We ran optB88-vdW on Co2B [No. 140] and found that its N(E) within ~0.2 eV of E_F is 1.051 states/eV per atom, its spin polarization around the Fermi energy is -50.30 % and its maximum atom-resolved spin moment is 0.940 μB. Experiment gives it an ordered moment of 0.764 μB (for Co, saturation magnetization).

When Ge2BiSbSe5 [No. 8] is calculated with HISS, the theoretical band gap is 0.6 eV.

We ran DFT-r2SCAN on ScRb2Cl5 [No. 123] and found that its static ε_r is 8.

We ran DFT-HSE06 on InAlSb2 [P-4m2] and found that its theoretical E_g^dir is 1.150 eV.